ReP2 (space group Pnnm, no. 58) was studied in PBE, where its G-modulus equals 121.4 GPa and its modulus of elasticity equals 301 GPa.

Within r²SCAN, Sn2Ni2La (space group P4/nmm, no. 129) is found to have a V/N of 20.3 Å3/atom.

Within r²SCAN, IrEuGe (space group I41md, no. 109) is found to have a V/N of 21.9 Å3/atom.

Within r²SCAN, ZnYbF4 (space group I41/a, no. 88) is found to have a formation enthalpy of -3.32 eV/atom.

Ca2ZnF6 (space group Ccce) was studied in r²SCAN, where its formation enthalpy equals -3.68 eV/atom.

Within HSE06, vaterite CaCO3 (Ama2 model) is found to have a formation enthalpy of -2.30 eV/atom. In experiments on CaCO3 (trigonal, R-3c), the formation enthalpy is -1207 kJ/mol.

Within r²SCAN, Be2OsCo3Ta2 (space group Pn-3m, no. 224) is found to have a magnetization M of 0.00 Bohr magnetons per atom.

Tl2CaSnTe4 (space group I-42m) was studied in r2SCAN+rVV10, where its magnetization M equals 0.00 Bohr magnetons per atom.

Within r2SCAN+rVV10, CoAgCl4 (space group P-1, no. 2) is found to have a density of 4.23 g cm⁻³, an energy relative to competing phases of 23 meV/atom and a cohesive energy of 3.07 eV/atom.

Ni2SbTe2 (space group P63/mmc, no. 194) was studied in r²SCAN, where its formation enthalpy equals -0.27 eV/atom.

Mg(HSO4)2·2H2O (space group P-1, no. 2) was studied in r2SCAN+D3, where its calculated bandgap energy equals 6.62 eV.

Ga2FeO4 (space group Imma, no. 74) was studied in r2SCAN+rVV10, where its largest atomic magnetic moment equals 3.39 Bohr magnetons, its magnetisation μ0M equals 0.00 T, its Fermi-level spin polarization magnitude equals 0.0 % and its energy advantage of parallel spin alignment over the best alternative arrangement equals -28 meV per magnetic atom.

Within r2SCAN+U, CoSrKF6 (space group P-1, no. 2) is found to have a largest atomic magnetic moment of 3.14 Bohr magnetons, a magnetisation μ0M of 0.00 T and an energy advantage of parallel spin alignment over the best alternative arrangement of -1 meV per magnetic atom.

Ru3LuSiB (space group P6/mmm, no. 191) was studied in r²SCAN, where its density equals 10.02 g cm⁻³, its energy relative to competing phases equals 58 meV/atom, its cohesive energy equals 6.26 eV/atom and its electronic DOS g(EF) equals 0.78 per eV per atom.

Within r2SCAN+rVV10, AgF4 (space group Fdd2) is found to have a V/N of 12.9 Å3/atom.

Within PBE, SbOF (space group P212121) is found to have a density of 4.47 g cm⁻³, an energy relative to competing phases of 30 meV/atom and a cohesive energy of 4.07 eV/atom.

CdSbS2Br (space group C2/m) was studied in PBE, where its calculated direct band gap equals 1.54 eV.

Within r2SCAN+U, MoCsBr3 (space group C2/c, no. 15) is found to have a V/N of 36.1 Å3/atom.

Ho4Sr3O9 (space group R32, no. 155) was studied in r²SCAN, where its formation enthalpy equals -3.51 eV/atom.

Within r²SCAN, V2H (space group P42/mnm, no. 136) is found to have a density of 5.94 g cm⁻³, an energy relative to competing phases of 66 meV/atom, a cohesive energy of 4.02 eV/atom and an electronic DOS g(EF) of 0.63 per eV per atom.

Within r2SCANh, TaLuO4 (space group P21/m, no. 11) is found to have a formation enthalpy of -3.33 eV/atom.

Within r²SCAN, UGeTe (space group I4/mmm, no. 139) is found to have a calculated bandgap energy of 0.00 eV.

TlKTe2 (space group I222, no. 23) was studied in r2SCAN+rVV10, where its V/N equals 34.0 Å3/atom.

VCrO3 (space group P21/c, no. 14) was studied in r2SCAN+U, where its formation enthalpy equals -2.44 eV/atom.

Within r2SCAN0, RbCaF3 (space group Pm-3m) is found to have a V/N of 17.5 Å3/atom. In experiments on it, the volume is 17.56 Å³/atom (diffraction).

NbOsBaO6 (space group P312, no. 149) was studied in r2SCAN+rVV10, where its density equals 6.23 g cm⁻³, its energy relative to competing phases equals 88 meV/atom and its cohesive energy equals 6.23 eV/atom.

α-HfNBr was studied in r2SCAN+rVV10, where its magnetization M equals 0.00 Bohr magnetons per atom.

NaAgMnTe2 (space group P3m1) was studied in HSE06, where its calculated direct band gap equals 1.73 eV.

Within HSE06 under pressure (with r2SCAN's cells and pressures), AcK3O3 (space group Pm-3m, no. 221) is found to have a change in the lowest direct HSE06 energy gap per unit volumetric strain of 1.05 eV.

Within r2SCAN+rVV10, BiSbTe3 (space group R3m, no. 160) is found to have a magnetization M of 0.00 Bohr magnetons per atom.

Within r2SCAN+U+V, CoCsO2 (space group I-42d, no. 122) (element: Co) is found to have an average U value from linear response theory with r²SCAN of 6.75 eV and an average intersite interaction V with the ligands from r2SCAN linear-response theory of 1.90 eV.

Within PBE, NaLiB2F8 (space group Cm, no. 8) (nonmagnetic calculation) is found to have a formation enthalpy of -2.94 eV/atom.